Crystal, Symmetry, Case, Theory, Remark, Result, experimental value
orthorhombic PtSi, Pnma, -, PBE, -, density of states within about 0.2 eV of the Fermi level 0.241 states/eV per atom, -
rutile VO2, P42/mnm, "(100) surface, 4.5 Å film", PBEsol, -, mean distance to the nearest neighbour 1.786 Å; distance between the film's outermost nuclei 4.138 Å; shortest distance between two atoms 1.783 Å, -
La2PbSnO6, R-3, "In substituting for Pb, 1 in 4", PBE, -, computed widest gap near the Fermi level 1.552 eV; computed gap between filled and empty levels 0.192 eV, -
NbRuO4, P21/c, -, MACE-MPA-0 (machine-learned potential), -, volume 10.7 Å³ per atom, -
TiSe, -, "(001) film, about 9 Å thick, with S for the outermost Se", PBE, -, mean distance to the nearest neighbour 2.509 Å; height between the outermost atoms 7.912 Å; distance from a replaced site to the nearest atom of the rest of the film 2.484 Å, -
Sn3GeSSe7, Pm, "isolated sheet, thickness of 2 layers", PBE0@PBE, doubtful, ionization energy 6.74 eV, -
1T-SnSe2, P-3m1, "isolated sheet, thickness of 3 layers", PBE0@PBE, -, computed smallest direct gap 2.205 eV, bulk SnSe2 (P-3m1): smallest direct gap = 1.62 eV (optical measurement)
ordered Ge0.5Si0.5O2, C2221, "neutral interstitial F atom, 24-atom simulation cell", vdW-DF-C09, -, net spin moment of the cell 1 μB; largest spin moment on one atom 0.242 μB, -